Computed values

## ordered Ga1.5Al0.5NP [Cm]
DFT (PBEsol) results
V/N: 15.2 A^3/atom

## 1T-SnSe2 [P-3m1]
PBE+D3(BJ) results
V/N: 25.6 A^3/atom
experiment: volume = 25.73 Å³/atom (diffraction)

## FeNiCl4 [C2/m]
rev-vdW-DF2 results
V/N: 20.0 A^3/atom

## ordered PdSeTe0.5S0.5 [P2_1]
DFT (PBE) results
remark: doubtful: it relaxed to a cell whose proportions differ from the given one's by over 8%
V/N: 26.3 A^3/atom

## ordered Al0.7In0.1Ga0.2As0.4Sb0.6 [Pm]
PET-MAD-S 1.6 (machine-learned potential) results
V/N: 27.2 A^3/atom

## AgNO2 [Imm2]
PET-OMAD-S+D3(BJ) (machine-learned potential) results
V/N: 12.5 A^3/atom
experiment: volume = 14.10 Å³/atom (diffraction)

## ordered Hf0.5Ti1.5SO3 [C2/m]
WC results
V/N: 12.6 A^3/atom

## Mo2Ga5 [P4/mbm]
DFT (PBE) results
V/N: 16.3 A^3/atom

## PtAu [P4/mmm]
SevenNet-0 (machine-learned potential) results
V/N: 16.8 A^3/atom

## ordered CuAl0.5Ga0.5O2 [P-3m1]
PET-OMat-S+D3(BJ) (machine-learned potential) results
V/N: 10.5 A^3/atom

## HfSSe [C2/m]
PBE+D3(BJ) results
V/N: 23.0 A^3/atom

## ordered SrHf0.5Zr0.5O3 [Pmna]
DFT (PBE) results
V/N: 14.1 A^3/atom